crystal  symmetry  system  functional  remark  result  measured
FeBC  P63mc  +1% biaxial strain in the (11-20) plane, other dimensions held  GGA-PBE  -  magnetization M 0.9 μ_B/atom  -
BaMnPbSb  #44  lattice fixed to that of BaMnPbBi  GGA-PBE  -  total DOS at the Fermi energy 0.726 states/eV per atom; DOS spin polarization near EF 2.60 %; highest spin moment of any atom 3.826 μ_B  -
ordered Cd₀.₅Hg₀.₅Te  #160  -  PET-OMAD-S (machine-learned potential)  -  mean atomic volume 34 Å³ per atom  -
Ag3AuCu2Sn2  Amm2  -1.5% biaxial strain in the (001) plane  PBE+D3(BJ)  -  mean density of states in a window of roughly ±0.2 eV centred on EF 0.261 states/eV per atom  -
RuBi₂  #58  -  GGA-PBEsol  -  Debye temperature ΘD from the average sound velocity 254.3 K  -
Na₄PNBr₂  #156  lattice fixed to that of Na₄PNCl₂  PBE+D3  -  mean density of states in a window of roughly ±0.2 eV centred on EF 0.176 states/eV per atom  -
ordered Cd₀.₅Zn₀.₅SnO₂  #44  at a pressure of 3 GPa  r2SCAN+rVV10  doubtful  hole eff. mass (directional harmonic avg.) 0.439 m_0  -
Mn₃PtZn₄  #65  spin-polarized, FM  GGA-PBEsol  -  cell parameter a 7.237 Å; unit-cell parameter b 7.741 Å; lattice constant c 3.778 Å; density 9.752 g/cm^3; nearest-neighbor distance averaged over all atoms 2.609 Å  -
ordered In₀.₅Al₀.₅P  #156  ε_biax = -0.5% in the (0001) plane  PBE+D3  -  energy relative to the unstrained structure 0.589 meV/atom; mean in-plane stress (negative in compression) -0.806 GPa  -
ordered Na₀.₅Li₀.₅TaO₃  #146  -  GGA-PBE  -  hole eff. mass (directional harmonic avg.) 2.748 m_0; arithmetic mean of the Voigt and Reuss shear moduli 71.64 GPa; Young's modulus (Voigt–Reuss–Hill average) 175.6 GPa; single-crystal elastic constant C11 204.5 GPa; single-crystal elastic constant C12 41.09 GPa  -
WMoCSi  #156  ε_biax = +1% in the (0001) plane  GGA-PBEsol  -  out-of-plane strain normal to (0001) -0.664 %  -
Sr2HfTiO6  I4/m  -  PET-MAD-S 1.6 (machine-learned potential)  -  mean atomic volume 13 Å³ per atom  -
theta-Al₂O₃  -  -1.2% strain applied along the [001] axis  rigid-ion Morse (force field)  -  mean atomic volume 9 Å³ per atom  unstrained Al2O3 (C2/m): volume 9.37 Å³/atom (diffraction)
Au₂PbP₂  #63  +1.5% equibiaxial strain in (001), other strain components zero  vdW-DF-cx  -  mean density of states in a window of roughly ±0.2 eV centred on EF 0.346 states/eV per atom; energy relative to the unstrained structure 6.063 meV/atom; mean in-plane stress (negative in compression) 2.936 GPa  -
lautite (CuAsS)  -  ε_biax = -1% in the (001) plane  r²SCAN  -  cell parameter a 11.23 Å; unit-cell parameter b 3.732 Å; lattice constant c 5.472 Å; density 4.941 g/cm^3; nearest-neighbor distance averaged over all atoms 2.264 Å; min. Cu–1NN distance 2.269 Å  CuAsS (Pnma): a = 11.347, b = 3.753, c = 5.453 Å (298 K, diffraction, on the paper's own axes); unstrained CuAsS (lautite, Pna21): density 4.9 g/cm³
CuTiO2  R3m  -  LAK  doubtful: it includes the strain energy of another functional's geometry  E_form -2.0 eV atom⁻¹  -
rhombohedral BaTiO₃  #160  -  GW (G0W0@PBE)  -  calculated band gap 3.9 eV  BaTiO3 (perovskite, P4mm): band gap 3.3 eV (approximate)
FeSiO₃  #15  spin-unpolarized  LDA+U  doubtful: it includes the strain energy of another functional's geometry  ΔE relative to the FM-initialized calculation 2460 meV per Fe atom  -
Si₃CSn₂  #156  ε_biax = +4.5% in the (0001) plane  GGA-PBEsol  -  mean density of states in a window of roughly ±0.2 eV centred on EF 0.103 states/eV per atom; energy relative to the unstrained structure 39.98 meV/atom; mean in-plane stress (negative in compression) 6.591 GPa  -
ordered Sn₀.₇₅Si₀.₂₅SSe  #164  -  vdW-DF  -  mean atomic volume 26 Å³ per atom  -
TaW3S8  P-6m2  -  GFN1-xTB (tight binding)  -  mean density of states in a window of roughly ±0.4 eV centred on EF 0.249 states/eV per atom  -
BiSbSe₂I₂  #31  -  PBE+D3(BJ)  -  E_form -0.5 eV atom⁻¹  -
ordered Sc₀.₂₅In₀.₅Al₀.₂₅N  #5  -  r2SCAN+D3(BJ)-ATM  -  E_form -0.8 eV atom⁻¹  -
RuCr₂MoN₄  #25  -  SevenNet-0 (machine-learned potential)  -  lowest zone-center optical phonon frequency (negative if imaginary) 52.59 cm⁻¹  -